cubic Pt<sub>2</sub>MnO<sub>4</sub> (Fd-3m) | r2SCAN | net magnetization: 0.43 Bohr magnetons per atom
rhombohedral FeAlO<sub>3</sub> (R32), P = 6 GPa | r2SCAN | net magnetization: 0.00 Bohr magnetons per atom; vs experiment: FeAlO3 (orthorhombic, Pna21) at ambient pressure: saturation moment per atom 0.08 μB (powder, approximate, spontaneous magnetization per Fe)
rhombohedral Ba<sub>3</sub>IrMn<sub>2</sub>O<sub>9</sub> (R3m), -3% (0001) biaxial strain | RPBE | net magnetization: 0.05 Bohr magnetons per atom
ScCrFeCoO6 (R3) | r2SCAN | net magnetization: 0.80 Bohr magnetons per atom
orthorhombic LiMnO<sub>2</sub>, (010) in-plane biaxial strain of +1.5%, no out-of-plane cell relaxation | r2SCAN | net magnetization: 0.00 Bohr magnetons per atom
monoclinic MnCl<sub>2</sub> (C2/m), [010]–[100] shear strain: +3% | r2SCAN | net magnetization: 0.00 Bohr magnetons per atom
orthorhombic FePdB<sub>2</sub> (Amm2), (001) in-plane biaxial strain of +2.4%, no out-of-plane cell relaxation | PBE | net magnetization: 0.39 Bohr magnetons per atom
tetragonal IrNi<sub>2</sub>Cu (P4/mmm) | optB88-vdW | net magnetization: 0.36 Bohr magnetons per atom
hexagonal Fe<sub>2</sub>PI (P-6m2) | PBE | net magnetization: 0.91 Bohr magnetons per atom
TiBO3 (R-3c), on the lattice of LuBO3 | RPBE+U | net magnetization: 0.20 Bohr magnetons per atom
tetragonal Fe<sub>5</sub>Pt<sub>2</sub>Ni<sub>3</sub> (P4/mmm), (001) in-plane biaxial strain of +1%, no out-of-plane cell relaxation | WC | net magnetization: 1.62 Bohr magnetons per atom
EuTe (Fm-3m), -2% uniaxial strain along [111] | PBEsol | net magnetization: 3.48 Bohr magnetons per atom
CdNiO2 (Pmmm) | PBEsol | net magnetization: 0.00 Bohr magnetons per atom
MnZnS2 (Cm) | r2SCAN | net magnetization: 0.00 Bohr magnetons per atom
La3Ru4Fe4B6 (Fmm2), +1.5% shear strain between [010] and [100] | PBEsol | net magnetization: 0.16 Bohr magnetons per atom
L10 FePd (P4/mmm) | PBEsol | net magnetization: 1.62 Bohr magnetons per atom; vs experiment: Fe0.5Pd0.5 (alloy, Fm-3m): saturation moment per atom 1.604 μB